Relaxed structures from a DFT study of interstitial Co in TeO2 (P41212)

They can include metastable forms and reference structures, such as a clean host or a free molecule. Learned potentials proposed many of the starting structures, and made any amorphous part.

A periodic cell (CoO32Te16, charge +3), relaxed in r2SCAN with forces of up to 0.31 eV/Å left:
49
Lattice="-9.6885 0 0 0 -9.6885 0 -4.8443 -4.8443 7.7035" pbc="T T T"
Co -7.184 -9.529 0.416
O -3.039 -1.297 0.407
O -3.111 -6.057 0.461
O -7.906 -5.95 0.497
O -8.109 -1.407 0.571
O -8.675 -8.72 1.142
O -4.035 -8.564 1.408
O -4.158 -3.638 1.409
O -9.063 -3.66 1.464
Te -7.375 -6.961 2.002
Te -2.583 -7.032 1.975
Te -7.514 -2.508 2.031
Te -2.612 -2.352 1.971
O -6.324 -10.191 2.199
O -11.018 -10.408 2.449
O -11.178 -5.387 2.523
O -6.228 -5.396 2.556
O -3.881 -11.385 3.186
O -8.793 -6.614 3.175
O -3.876 -6.618 3.298
O -8.577 -11.562 3.45
Te -5.089 -9.703 3.625
Te -9.901 -9.868 3.839
Te -4.928 -4.89 3.841
Te -9.908 -4.972 3.865
O -6.558 -3.549 4.25
O -11.428 -8.552 4.324
O -6.595 -8.326 4.258
O -11.476 -3.595 4.406
O -5.686 -10.776 5.065
O -10.384 -6.094 5.293
O -10.429 -10.932 5.368
O -5.455 -5.778 5.443
Te -7.092 -12.133 5.658
Te -11.955 -12.155 5.814
Te -11.967 -7.47 5.778
Te -7.203 -7.491 5.826
O -8.388 -9.055 6.248
O -13.236 -9.06 6.262
O -8.261 -4.175 6.26
O -12.999 -4.517 6.535
O -5.71 -12.746 6.905
O -10.799 -7.984 7.172
O -5.963 -7.978 7.15
O -10.969 -12.857 7.319
Te -5.012 -4.795 7.441
Te -9.301 -14.502 7.659
Te -14.375 -9.582 7.654
Te -9.549 -9.577 7.685

A periodic cell (CoO32Te16, charge +3, atomic moments summing to 1.9 μB), relaxed in r2SCAN with forces of up to 0.34 eV/Å left:
49
Lattice="-9.6885 0 0 0 -9.6885 0 -4.8443 -4.8443 7.7035" pbc="T T T"
O -2.929 -1.309 0.43
Co -7.225 -9.462 0.463
O -3.113 -6.051 0.46
O -7.918 -5.974 0.517
O -8.067 -1.39 0.526
O -8.902 -8.653 1.266
O -3.991 -8.57 1.389
O -9.029 -3.647 1.428
O -4.152 -3.622 1.395
Te -7.407 -6.954 2.042
Te -2.568 -7.038 1.962
Te -7.473 -2.516 1.986
Te -2.583 -2.385 2.001
O -6.297 -10.175 2.165
O -11.017 -10.44 2.489
O -11.142 -5.386 2.495
O -6.201 -5.441 2.525
O -3.876 -11.383 3.176
O -8.748 -6.551 3.279
O -3.839 -6.638 3.304
O -8.534 -11.558 3.396
Te -5.081 -9.707 3.619
Te -9.882 -9.876 3.851
Te -9.93 -4.945 3.875
Te -4.94 -4.932 3.861
O -6.596 -8.317 4.224
O -6.559 -3.567 4.233
O -11.395 -8.556 4.336
O -11.574 -3.601 4.388
O -5.71 -10.778 5.036
O -10.432 -6.053 5.3
O -10.402 -10.994 5.357
O -5.494 -5.836 5.418
Te -7.132 -12.139 5.618
Te -11.982 -12.151 5.807
Te -11.978 -7.471 5.777
Te -7.163 -7.472 5.806
O -8.375 -9.048 6.241
O -13.209 -9.1 6.251
O -8.201 -4.197 6.264
O -13.116 -4.422 6.584
O -5.766 -12.673 6.916
O -5.927 -8.002 7.115
O -10.803 -7.972 7.168
O -10.992 -12.989 7.263
Te -5.082 -14.371 7.547
Te -14.374 -9.587 7.638
Te -9.526 -9.572 7.676
Te -9.221 -4.878 7.668

A periodic cell (CoO32Te16, charge +3, atomic moments summing to 3.8 μB), relaxed in r2SCAN with forces of up to 0.13 eV/Å left:
49
Lattice="-9.6885 0 0 0 -9.6885 0 -4.8443 -4.8443 7.7035" pbc="T T T"
O -2.951 -1.285 0.435
Co -7.225 -9.395 0.506
O -7.932 -5.967 0.548
O -3.101 -6.05 0.468
O -7.963 -1.411 0.486
O -8.875 -8.658 1.217
O -4.034 -8.542 1.376
O -9.044 -3.637 1.437
O -4.144 -3.621 1.391
Te -2.564 -7.063 1.956
Te -7.471 -2.517 1.988
Te -2.57 -2.381 1.993
Te -7.374 -6.918 2.065
O -6.269 -10.233 2.252
O -11.022 -10.421 2.462
O -11.106 -5.424 2.484
O -6.176 -5.422 2.514
O -3.837 -11.419 3.219
O -8.692 -6.551 3.33
O -3.832 -6.63 3.301
O -8.546 -11.55 3.38
Te -5.064 -9.749 3.676
Te -9.897 -9.87 3.844
Te -9.933 -4.936 3.881
Te -4.914 -4.937 3.872
O -6.579 -8.345 4.233
O -11.405 -8.547 4.33
O -11.572 -3.599 4.34
O -6.545 -3.561 4.257
O -5.668 -10.805 5.122
O -10.429 -10.986 5.324
O -10.442 -6.04 5.306
O -5.532 -5.877 5.381
Te -7.154 -12.141 5.631
Te -12.018 -12.163 5.764
Te -11.972 -7.471 5.786
Te -7.169 -7.479 5.797
O -8.359 -9.079 6.235
O -8.254 -4.204 6.242
O -13.201 -9.095 6.277
O -13.204 -4.353 6.448
O -5.883 -12.691 7.012
O -10.768 -7.979 7.146
O -5.933 -7.989 7.119
O -11.016 -12.947 7.219
Te -5.074 -14.376 7.488
Te -14.387 -9.579 7.651
Te -9.517 -9.576 7.669
Te -9.24 -4.88 7.672

A periodic cell (CoO32Te16, charge +1), relaxed in r2SCAN with forces of up to 0.19 eV/Å left:
49
Lattice="-9.6885 0 0 0 -9.6885 0 -4.8443 -4.8443 7.7035" pbc="T T T"
Te -4.733 -9.544 0.026
Te -9.157 -4.908 0.06
O -7.544 -5.937 0.178
O -2.978 -5.796 0.568
O -7.959 -0.962 0.719
O -3.053 -0.801 0.704
Co -6.13 -6.891 0.997
O -9.212 -8.139 1.095
O -4.506 -8.05 1.271
O -4.131 -3.336 1.266
O -8.813 -3.612 1.402
Te -2.526 -7.026 1.907
Te -7.352 -2.275 1.943
Te -2.489 -2.211 1.867
O -5.966 -5.553 2.332
Te -7.693 -8.111 2.365
O -10.823 -10.398 2.457
O -5.936 -10.351 2.483
O -10.843 -5.661 2.476
O -8.429 -11.479 3.434
O -3.552 -11.476 3.374
O -8.457 -6.759 3.428
O -3.587 -6.556 3.389
Te -4.954 -5.008 3.793
Te -4.834 -9.884 3.931
Te -9.774 -5.085 3.929
Te -9.828 -9.911 3.969
O -11.387 -8.551 4.337
O -6.668 -3.768 4.271
O -6.465 -8.537 4.406
O -11.357 -3.776 4.373
O -5.461 -6.106 5.245
O -5.447 -11.073 5.253
O -10.401 -11.039 5.348
O -10.332 -6.173 5.348
Te -7.158 -12.281 5.648
Te -12.084 -12.31 5.689
Te -11.974 -7.439 5.749
Te -7.028 -7.38 5.824
O -13.317 -8.985 6.169
O -8.462 -8.974 6.168
O -13.327 -4.236 6.196
O -8.591 -4.113 6.24
O -6.13 -12.96 7.07
O -11.049 -12.878 7.204
O -10.925 -8.01 7.21
O -6.034 -7.96 7.263
Te -4.808 -14.415 7.59
Te -9.476 -9.448 7.674

A periodic cell (CoO32Te16, charge +1, atomic moments summing to 2 μB), relaxed in r2SCAN with forces of up to 0.12 eV/Å left:
49
Lattice="-9.6885 0 0 0 -9.6885 0 -4.8443 -4.8443 7.7035" pbc="T T T"
Te -9.499 -4.73 0.025
O -2.909 -5.822 0.489
O -7.955 -1.107 0.528
O -7.948 -6.134 0.644
O -3.058 -1.042 0.597
Co -5.64 -6.672 0.704
O -4.24 -8.169 1.157
O -9.212 -8.443 1.432
O -8.932 -3.594 1.417
O -4.169 -3.48 1.42
Te -2.46 -7.026 1.874
Te -7.39 -2.261 1.913
Te -2.518 -2.244 1.972
Te -7.654 -7.342 2.092
O -6.072 -10.307 2.427
O -10.89 -5.506 2.433
O -10.947 -10.368 2.459
O -6.099 -5.734 2.523
O -8.501 -11.444 3.345
O -3.612 -6.57 3.297
O -3.657 -11.427 3.385
O -8.661 -6.628 3.517
Te -4.942 -5.023 3.824
Te -9.821 -9.842 3.871
Te -4.975 -9.83 3.871
Te -9.854 -4.951 3.916
O -11.385 -8.503 4.348
O -11.53 -3.652 4.258
O -6.584 -3.735 4.309
O -6.546 -8.5 4.378
O -10.388 -10.975 5.245
O -5.544 -10.97 5.255
O -5.386 -6.121 5.299
O -10.49 -5.995 5.346
Te -7.129 -12.303 5.713
Te -12.049 -12.244 5.695
Te -11.975 -7.446 5.784
Te -7.018 -7.364 5.798
O -8.388 -8.939 6.225
O -8.395 -4.289 6.205
O -13.171 -9.117 6.325
O -13.291 -4.149 6.291
O -10.847 -12.882 7.014
O -6.033 -12.841 7.151
O -10.805 -7.951 7.184
O -5.923 -7.974 7.203
Te -14.449 -14.432 7.65
Te -9.49 -14.462 7.657
Te -9.441 -9.438 7.682

A periodic cell (CoO32Te16, charge +1, atomic moments summing to 3.7 μB), relaxed in r2SCAN with forces of up to 0.23 eV/Å left:
49
Lattice="-9.6885 0 0 0 -9.6885 0 -4.8443 -4.8443 7.7035" pbc="T T T"
Te -4.702 -9.506 0.014
O -7.685 -5.903 0.133
O -2.977 -5.798 0.55
O -3.015 -0.889 0.626
O -7.97 -0.932 0.757
Co -6.274 -6.666 1.006
O -9.219 -8.138 1.094
O -4.364 -8.097 1.26
O -8.85 -3.586 1.344
O -4.136 -3.351 1.308
Te -2.498 -7.045 1.877
Te -7.378 -2.283 1.937
Te -2.468 -2.222 1.864
O -10.799 -5.646 2.431
O -5.911 -5.603 2.442
O -10.82 -10.392 2.46
O -5.964 -10.363 2.492
Te -7.769 -8.237 2.456
O -8.449 -11.531 3.446
O -3.539 -11.458 3.359
O -3.529 -6.539 3.378
O -8.507 -6.839 3.528
Te -4.813 -9.887 3.905
Te -9.743 -5.129 3.905
Te -4.864 -4.981 3.86
Te -9.847 -9.944 4
O -11.392 -8.559 4.343
O -6.6 -3.78 4.296
O -6.476 -8.525 4.405
O -11.354 -3.81 4.355
O -5.425 -11.05 5.249
O -5.397 -6.128 5.256
O -10.428 -11.087 5.378
O -10.335 -6.166 5.353
Te -7.151 -12.285 5.646
Te -12.061 -12.355 5.684
Te -11.965 -7.413 5.733
Te -7.017 -7.344 5.806
O -13.375 -8.929 6.112
O -8.441 -8.921 6.178
O -13.344 -4.276 6.201
O -8.567 -4.101 6.205
O -6.132 -12.943 7.084
O -11.04 -12.869 7.226
O -10.939 -8.018 7.206
O -6.015 -7.967 7.246
Te -4.825 -14.414 7.614
Te -14.161 -9.656 7.674
Te -9.45 -9.416 7.668

A periodic cell (CoO32Te16, charge -1), relaxed in r2SCAN with forces of up to 0.30 eV/Å left:
49
Lattice="-9.6885 0 0 0 -9.6885 0 -4.8443 -4.8443 7.7035" pbc="T T T"
Te -4.547 -9.689 0.042
O -3.077 -6.105 0.444
O -7.848 -5.929 0.38
O -7.938 -1.333 0.416
O -2.854 -1.077 0.574
Co -7.765 -9.083 1.107
O -8.967 -3.639 1.326
O -3.964 -3.593 1.254
O -4.183 -8.484 1.432
Te -7.24 -6.95 1.908
Te -7.457 -2.42 1.88
Te -2.543 -7.117 1.957
Te -2.575 -2.301 2.013
O -9.395 -9.21 2.103
O -6.347 -10.167 2.354
O -10.955 -5.516 2.429
O -6.192 -4.956 2.356
O -4.087 -11.515 3.067
O -11.386 -10.556 3.155
O -3.755 -6.524 3.234
O -8.658 -11.626 3.276
O -8.528 -6.54 3.264
Te -5.066 -9.756 3.717
Te -9.757 -9.915 3.828
Te -9.773 -4.951 3.794
Te -4.997 -4.756 3.796
O -6.659 -8.488 4.256
O -11.224 -8.306 4.298
O -11.385 -3.653 4.303
O -6.567 -3.559 4.489
O -5.683 -6.075 4.977
O -5.575 -10.801 5.21
O -10.245 -5.979 5.303
O -10.255 -11.238 5.682
Te -7.086 -7.38 5.713
Te -11.862 -7.326 5.743
Te -11.864 -12.28 5.801
Te -7.155 -12.085 5.834
O -3.82 -4.287 5.808
O -13.131 -8.987 6.157
O -8.315 -9.063 6.264
O -8.366 -4.044 6.387
O -5.848 -7.931 7.014
O -10.753 -7.931 7.149
O -5.905 -12.554 7.218
O -11.219 -13.338 7.326
Te -4.781 -14.248 7.425
Te -14.277 -9.563 7.531
Te -9.493 -9.573 7.632

A periodic cell (CoO32Te16, charge -1, atomic moments summing to 2 μB), relaxed in r2SCAN with forces of up to 0.23 eV/Å left:
49
Lattice="-9.6885 0 0 0 -9.6885 0 -4.8443 -4.8443 7.7035" pbc="T T T"
O -3.051 -1.217 0.459
O -7.989 -1.135 0.538
O -7.966 -6.075 0.581
Co -5.166 -6.863 1.078
O -3.974 -3.629 1.311
O -4.258 -8.647 1.352
O -9.196 -8.417 1.401
O -8.998 -3.605 1.375
Te -2.757 -6.733 1.876
Te -7.441 -2.301 1.912
Te -2.518 -2.318 1.933
Te -7.644 -7.28 2.001
O -11.122 -5.203 2.405
O -11.066 -10.335 2.501
O -6.184 -10.34 2.462
O -5.994 -5.867 2.64
O -3.775 -11.519 3.249
O -8.595 -11.469 3.298
O -8.773 -6.547 3.329
Te -4.957 -9.856 3.793
O -3.49 -6.575 3.812
Te -9.902 -9.782 3.863
Te -4.823 -5.062 3.92
Te -9.926 -4.889 3.865
O -6.415 -8.387 4.329
O -6.557 -3.725 4.265
O -11.503 -3.583 4.427
O -11.429 -8.584 4.455
O -5.556 -10.944 5.217
O -10.498 -6.032 5.237
O -10.311 -10.951 5.295
O -5.383 -5.932 5.502
Te -7.124 -12.284 5.659
Te -7.058 -7.331 5.747
Te -11.976 -12.171 5.867
Te -11.983 -7.444 5.864
O -8.48 -8.726 6.014
O -8.464 -4.282 6.232
O -13.294 -9.093 6.285
O -13.203 -4.098 6.388
O -5.992 -12.867 7.047
O -10.792 -12.773 7.233
O -10.826 -7.971 7.243
O -6.026 -7.978 7.197
Te -14.474 -14.41 7.64
O -7.471 -10.586 7.576
Te -9.222 -9.623 7.558
Te -9.52 -4.952 7.632
Te -14.434 -9.585 7.692

A periodic cell (CoO32Te16, charge -3), relaxed in r2SCAN with forces of up to 0.18 eV/Å left:
49
Lattice="-9.6885 0 0 0 -9.6885 0 -4.8443 -4.8443 7.7035" pbc="T T T"
Te -9.463 -4.721 0.02
Te -4.679 -4.636 0.034
Te -4.801 -9.508 0.139
O -3.032 -5.937 0.439
O -7.738 -1.25 0.462
O -7.962 -5.918 0.678
O -3.359 -1.048 0.774
O -4.256 -8.235 1.432
O -9.019 -3.514 1.407
O -4.058 -3.599 1.486
O -8.7 -8.436 1.595
Te -2.481 -7.093 1.819
Te -7.371 -2.307 1.936
Te -7.37 -7.167 2.029
Te -2.503 -2.245 2.057
O -10.628 -5.723 2.255
O -5.991 -5.257 2.323
O -6.029 -10.378 2.453
O -11.149 -10.352 2.798
O -3.419 -6.268 3.227
O -8.522 -11.403 3.307
O -3.745 -11.578 3.433
O -8.301 -6.588 3.554
Te -4.933 -5.004 3.815
Te -9.86 -4.867 3.784
O -11.294 -3.583 3.826
Te -4.997 -9.886 3.947
Te -9.801 -9.755 3.97
O -11.356 -8.402 4.423
O -6.695 -8.852 4.495
O -6.776 -3.751 4.497
O -5.442 -6.649 4.621
O -10.395 -5.992 5.24
O -5.497 -11.104 5.289
O -10.151 -10.786 5.456
Te -7.36 -12.179 5.727
Te -7.021 -7.379 5.68
Te -11.922 -7.295 5.83
O -12.698 -4.647 5.752
Te -12.372 -12.448 5.888
O -13.136 -9.071 6.337
O -8.653 -13.671 6.358
O -8.389 -8.823 6.402
O -5.83 -7.875 7.071
O -10.776 -7.856 7.23
O -6.346 -12.701 7.303
O -11.181 -12.919 7.372
Te -5.622 -4.921 7.381
Co -13.088 -13.973 7.572

A periodic cell (CoO32Te16, charge -2, atomic moments summing to 1.1 μB), relaxed in r2SCAN with forces of up to 0.22 eV/Å left:
49
Lattice="-9.6885 0 0 0 -9.6885 0 -4.8443 -4.8443 7.7035" pbc="T T T"
Te -4.296 -4.559 0.045
O -2.443 -5.603 0.226
O -7.919 -5.932 0.607
O -3.326 -1.33 0.619
O -7.981 -1.088 0.577
Co -4.914 -6.776 0.873
O -9.149 -8.318 1.323
O -9.152 -3.487 1.295
O -4.401 -8.612 1.391
O -4.15 -3.756 1.814
Te -7.49 -7.187 1.921
Te -2.702 -6.761 1.875
Te -7.505 -2.336 1.904
Te -2.56 -2.346 2.061
O -6.088 -10.505 2.455
O -11.153 -10.413 2.488
O -10.946 -5.353 2.478
O -5.982 -5.782 2.556
O -8.634 -11.44 3.302
O -8.581 -6.608 3.37
O -3.665 -11.587 3.528
O -3.485 -6.358 3.691
Te -4.926 -9.88 3.792
Te -9.853 -9.766 3.826
Te -9.814 -4.962 3.938
Te -4.933 -5.001 3.959
O -6.129 -8.223 4.112
O -6.743 -3.613 4.266
O -11.391 -3.621 4.439
O -11.441 -8.533 4.474
O -8.217 -9.28 5.231
O -10.348 -10.916 5.256
O -5.651 -10.853 5.254
O -10.384 -6.106 5.295
O -5.58 -5.949 5.449
Te -7.227 -7.64 5.55
Te -7.201 -12.224 5.711
Te -11.938 -12.127 5.797
Te -12.057 -7.459 5.887
O -13.34 -9.046 6.241
O -13.199 -4.12 6.343
O -8.462 -4.281 6.353
O -5.997 -12.828 7.026
O -6.128 -8.152 7.032
O -10.813 -12.7 7.214
O -11.008 -7.986 7.343
Te -14.455 -14.359 7.63
Te -14.499 -9.575 7.659
Te -9.617 -4.954 7.675

A periodic cell (CoO32Te16, atomic moments summing to 2.9 μB), relaxed in r2SCAN with forces of up to 0.28 eV/Å left:
49
Lattice="-9.6885 0 0 0 -9.6885 0 -4.8443 -4.8443 7.7035" pbc="T T T"
Te -9.219 -4.884 0.006
Te -4.645 -4.566 0.011
O -7.604 -5.847 0.096
O -3.008 -5.803 0.579
O -2.972 -0.84 0.635
O -7.975 -0.968 0.751
O -9.161 -8.107 1.026
Co -6.243 -6.817 1.067
O -4.379 -8.13 1.256
O -4.107 -3.285 1.274
O -8.844 -3.609 1.381
Te -2.436 -2.2 1.845
Te -2.52 -7.06 1.888
Te -7.375 -2.304 1.945
O -5.84 -5.419 2.313
O -10.806 -5.689 2.435
O -10.775 -10.353 2.459
O -5.966 -10.359 2.503
Te -7.747 -8.263 2.453
O -3.516 -11.41 3.342
O -3.563 -6.555 3.374
O -8.442 -11.528 3.455
O -8.509 -6.827 3.515
Te -4.887 -4.958 3.838
Te -4.819 -9.876 3.915
Te -9.727 -5.163 3.893
Te -9.826 -9.937 4.028
O -11.365 -3.839 4.325
O -6.621 -3.756 4.283
O -11.421 -8.56 4.375
O -6.506 -8.565 4.461
O -5.407 -11.076 5.239
O -5.469 -6.12 5.205
O -10.441 -11.139 5.363
O -10.333 -6.168 5.36
Te -7.155 -12.272 5.648
Te -12.044 -12.385 5.669
Te -11.996 -7.398 5.747
Te -7.066 -7.34 5.823
O -13.432 -8.866 6.137
O -8.476 -8.923 6.219
O -13.345 -4.318 6.193
O -8.557 -4.106 6.2
O -6.136 -12.941 7.075
O -11.025 -12.947 7.188
O -10.977 -7.985 7.234
O -6.095 -7.881 7.302
Te -4.818 -14.411 7.615
Te -9.541 -14.379 7.702

A periodic cell (CoO32Te16, charge +2, atomic moments summing to 2.9 μB), relaxed in r2SCAN with forces of up to 0.13 eV/Å left:
49
Lattice="-9.6885 0 0 0 -9.6885 0 -4.8443 -4.8443 7.7035" pbc="T T T"
O -2.974 -1.277 0.429
O -7.949 -5.98 0.507
O -3.106 -6.048 0.455
O -8.053 -1.382 0.497
Co -7.114 -9.358 0.622
O -8.916 -8.631 1.328
O -4.026 -8.538 1.355
O -9.081 -3.671 1.427
O -4.141 -3.618 1.384
Te -2.565 -7.082 1.932
Te -7.525 -2.501 1.938
Te -7.39 -6.926 2.026
Te -2.574 -2.366 1.972
O -6.241 -10.278 2.303
O -11.029 -10.396 2.451
O -11.106 -5.436 2.477
O -6.188 -5.413 2.481
O -3.823 -11.428 3.225
O -3.833 -6.65 3.263
O -8.676 -6.538 3.315
O -8.589 -11.562 3.358
Te -5.046 -9.768 3.703
Te -9.88 -9.875 3.834
Te -4.936 -4.965 3.863
Te -9.941 -4.922 3.868
O -6.606 -8.404 4.235
O -11.404 -8.527 4.336
O -11.567 -3.623 4.342
O -6.506 -3.583 4.301
O -5.616 -10.823 5.162
O -10.418 -10.977 5.3
O -10.422 -6.036 5.298
O -5.539 -5.998 5.303
Te -7.118 -12.164 5.675
Te -12.006 -12.196 5.789
Te -11.978 -7.448 5.78
Te -7.149 -7.448 5.763
O -8.382 -9.053 6.231
O -8.234 -4.216 6.227
O -13.227 -9.062 6.271
O -13.216 -4.277 6.453
O -5.903 -12.669 7.092
O -5.961 -7.991 7.12
O -10.9 -12.934 7.162
O -10.801 -7.963 7.161
Te -4.985 -14.348 7.594
Te -14.421 -9.583 7.623
Te -9.269 -4.853 7.64
Te -9.522 -9.565 7.657

A periodic cell (CoO32Te16, charge +4, atomic moments summing to 1 μB), relaxed in r2SCAN with forces of up to 0.32 eV/Å left:
49
Lattice="-9.6885 0 0 0 -9.6885 0 -4.8443 -4.8443 7.7035" pbc="T T T"
Te -4.696 -4.755 0.003
Co -7.297 -9.478 0.409
O -2.969 -1.296 0.427
O -3.098 -6.052 0.466
O -8.013 -1.412 0.502
O -7.91 -5.954 0.556
O -8.717 -8.747 1.125
O -4.033 -8.549 1.407
O -9.024 -3.604 1.442
O -4.151 -3.644 1.415
Te -2.579 -7.024 1.983
Te -7.449 -2.505 2.029
Te -2.583 -2.362 2.006
Te -7.323 -6.896 2.076
O -6.336 -10.163 2.171
O -11.016 -10.436 2.472
O -11.124 -5.398 2.5
O -6.167 -5.358 2.536
O -3.886 -11.378 3.181
O -8.709 -6.553 3.284
O -3.86 -6.569 3.319
O -8.524 -11.54 3.429
Te -5.102 -9.704 3.626
Te -4.875 -4.827 3.827
Te -9.909 -9.879 3.857
Te -9.916 -4.959 3.89
O -6.6 -8.313 4.248
O -6.57 -3.547 4.219
O -11.412 -8.573 4.333
O -11.568 -3.586 4.391
O -5.72 -10.782 5.051
O -10.424 -6.071 5.309
O -10.418 -10.986 5.377
O -5.461 -5.709 5.446
Te -7.142 -12.128 5.617
Te -11.998 -12.125 5.791
Te -11.964 -7.5 5.793
Te -7.242 -7.545 5.838
O -8.381 -9.111 6.244
O -13.201 -9.105 6.276
O -8.259 -4.191 6.265
O -13.088 -4.511 6.533
O -5.76 -12.767 6.877
O -5.935 -7.985 7.115
O -10.765 -7.996 7.165
O -11.081 -12.963 7.316
Te -5.142 -4.839 7.32
Te -14.362 -9.578 7.674
Te -9.252 -4.863 7.691

A periodic cell (CoO32Te16, charge +4, atomic moments summing to 2.9 μB), relaxed in r2SCAN with forces of up to 0.22 eV/Å left:
49
Lattice="-9.6885 0 0 0 -9.6885 0 -4.8443 -4.8443 7.7035" pbc="T T T"
O -2.919 -1.302 0.412
Co -7.327 -9.442 0.516
O -3.104 -6.054 0.466
O -7.908 -5.953 0.545
O -8.089 -1.407 0.535
O -8.875 -8.663 1.228
O -3.999 -8.568 1.397
O -9.043 -3.635 1.433
O -4.151 -3.636 1.402
Te -2.569 -7.032 1.977
Te -7.479 -2.542 2.004
Te -2.582 -2.369 1.994
O -6.353 -10.143 2.124
Te -7.365 -6.912 2.068
O -11.019 -10.446 2.485
O -11.131 -5.39 2.498
O -6.163 -5.407 2.542
O -3.905 -11.363 3.141
O -3.844 -6.595 3.323
O -8.713 -6.543 3.303
O -8.523 -11.566 3.42
Te -5.09 -9.698 3.595
Te -4.881 -4.86 3.841
Te -9.895 -9.877 3.852
Te -9.928 -4.947 3.885
O -6.59 -8.301 4.224
O -6.562 -3.56 4.2
O -11.4 -8.569 4.332
O -11.573 -3.602 4.411
O -5.719 -10.773 5.005
O -10.423 -6.075 5.299
O -10.399 -10.991 5.373
O -5.436 -5.713 5.477
Te -7.136 -12.14 5.595
Te -11.962 -12.137 5.822
Te -11.959 -7.488 5.787
Te -7.22 -7.535 5.823
O -8.378 -9.09 6.239
O -13.2 -9.109 6.257
O -8.217 -4.184 6.254
O -13.075 -4.471 6.604
O -5.74 -12.741 6.858
O -5.926 -8.002 7.103
O -10.78 -7.988 7.17
O -11.022 -12.987 7.316
Te -5.149 -4.796 7.39
Te -14.369 -9.592 7.64
Te -9.534 -9.598 7.698
Te -9.229 -4.868 7.667

A periodic cell (CoO32Te16, charge +4, atomic moments summing to 4.7 μB), relaxed in r2SCAN with forces of up to 0.20 eV/Å left:
49
Lattice="-9.6885 0 0 0 -9.6885 0 -4.8443 -4.8443 7.7035" pbc="T T T"
O -2.916 -1.284 0.414
O -3.088 -6.055 0.455
O -8.003 -1.398 0.492
O -7.942 -5.984 0.58
Co -7.32 -9.355 0.662
O -8.898 -8.676 1.23
O -4.017 -8.546 1.386
O -9.046 -3.654 1.445
O -4.152 -3.643 1.399
Te -2.564 -7.049 1.959
Te -7.5 -2.537 1.981
Te -2.57 -2.355 1.991
Te -7.356 -6.893 2.109
O -6.286 -10.167 2.201
O -11.045 -10.432 2.481
O -11.102 -5.417 2.484
O -6.141 -5.418 2.515
O -3.888 -11.397 3.175
O -3.831 -6.583 3.314
O -8.537 -11.544 3.383
O -8.671 -6.544 3.37
Te -5.051 -9.731 3.65
Te -4.854 -4.863 3.821
Te -9.932 -9.874 3.868
Te -9.95 -4.93 3.899
O -6.56 -8.286 4.22
O -6.556 -3.543 4.175
O -11.426 -8.562 4.335
O -11.575 -3.606 4.377
O -5.696 -10.777 5.08
O -10.445 -6.066 5.306
O -10.422 -11.003 5.354
O -5.467 -5.736 5.427
Te -7.16 -12.144 5.581
Te -11.999 -12.186 5.824
Te -11.962 -7.481 5.802
Te -7.228 -7.534 5.818
O -8.364 -9.107 6.226
O -8.246 -4.196 6.224
O -13.19 -9.116 6.29
O -13.128 -4.381 6.502
O -5.827 -12.763 6.891
O -5.923 -7.999 7.096
O -10.758 -7.994 7.156
O -11.006 -12.987 7.29
Te -5.106 -4.802 7.3
Te -14.39 -9.596 7.645
Te -9.526 -9.601 7.685
Te -9.235 -4.864 7.662

A periodic cell (CoO32Te16, charge +5), relaxed in r2SCAN with forces of up to 0.21 eV/Å left:
49
Lattice="-9.6885 0 0 0 -9.6885 0 -4.8443 -4.8443 7.7035" pbc="T T T"
Te -4.681 -4.773 0.009
Co -7.311 -9.492 0.378
O -2.939 -1.277 0.419
O -3.09 -6.053 0.478
O -7.993 -1.434 0.465
O -7.923 -5.928 0.563
O -8.696 -8.77 1.139
O -4.02 -8.545 1.414
O -9.044 -3.58 1.442
O -4.146 -3.649 1.412
Te -2.596 -7.043 1.994
Te -7.429 -2.509 2.014
Te -2.576 -2.354 2.005
O -6.327 -10.186 2.149
Te -7.353 -6.866 2.087
O -11.01 -10.443 2.48
O -11.121 -5.405 2.486
O -6.144 -5.376 2.52
O -3.883 -11.381 3.179
O -3.85 -6.578 3.35
O -8.696 -6.474 3.331
O -8.503 -11.554 3.431
Te -5.111 -9.718 3.618
Te -4.875 -4.826 3.835
Te -9.887 -9.905 3.852
Te -9.961 -4.941 3.894
O -6.619 -8.322 4.224
O -6.569 -3.56 4.205
O -11.377 -8.566 4.334
O -11.555 -3.563 4.398
O -5.723 -10.79 5.053
O -10.497 -6.03 5.324
O -10.405 -10.993 5.389
O -5.465 -5.716 5.457
Te -7.142 -12.133 5.597
Te -11.993 -12.108 5.805
Te -7.251 -7.566 5.823
Te -11.945 -7.532 5.802
O -8.37 -9.141 6.243
O -8.294 -4.176 6.234
O -13.202 -9.083 6.277
O -13.093 -4.491 6.517
O -5.8 -12.783 6.895
O -5.939 -7.986 7.102
O -10.74 -7.995 7.168
Te -5.14 -4.84 7.303
O -11.108 -12.966 7.363
Te -14.386 -9.555 7.682
Te -9.231 -4.861 7.689

A periodic cell (CoO32Te16, charge +5, atomic moments summing to 1.8 μB), relaxed in r2SCAN with forces of up to 0.20 eV/Å left:
49
Lattice="-9.6885 0 0 0 -9.6885 0 -4.8443 -4.8443 7.7035" pbc="T T T"
Co -7.311 -9.501 0.428
O -2.953 -1.3 0.427
O -3.216 -6.111 0.509
O -8.028 -1.433 0.515
O -7.899 -5.964 0.552
O -8.713 -8.761 1.152
O -4.144 -3.635 1.397
O -3.976 -8.599 1.457
O -9.041 -3.631 1.466
Te -2.65 -7.05 2.033
Te -7.472 -2.522 2.045
Te -2.569 -2.355 2.02
Te -7.318 -6.901 2.076
O -6.338 -10.185 2.182
O -11.003 -10.454 2.473
O -11.113 -5.522 2.533
O -6.147 -5.36 2.515
O -3.872 -11.393 3.2
O -8.679 -6.561 3.317
O -3.88 -6.594 3.384
O -8.533 -11.552 3.463
Te -5.112 -9.725 3.643
Te -4.916 -4.805 3.848
Te -9.901 -9.898 3.864
Te -9.905 -5.007 3.923
O -6.593 -3.557 4.226
O -11.437 -8.533 4.269
O -6.596 -8.339 4.251
O -11.534 -3.611 4.403
O -5.723 -10.808 5.072
O -10.442 -10.962 5.405
O -10.403 -6.103 5.357
O -5.489 -5.703 5.459
Te -7.142 -12.129 5.636
Te -11.995 -12.161 5.807
Te -7.223 -7.553 5.837
Te -12.001 -7.513 5.769
O -13.19 -9.123 6.268
O -8.364 -9.128 6.257
O -8.301 -4.186 6.255
O -13.095 -4.528 6.55
O -5.781 -12.789 6.896
O -10.775 -8.024 7.142
O -5.917 -7.993 7.113
O -11.069 -13.007 7.336
Te -5.149 -4.859 7.338
Te -14.351 -9.59 7.675
Te -9.56 -9.563 7.69
Te -9.239 -4.882 7.696
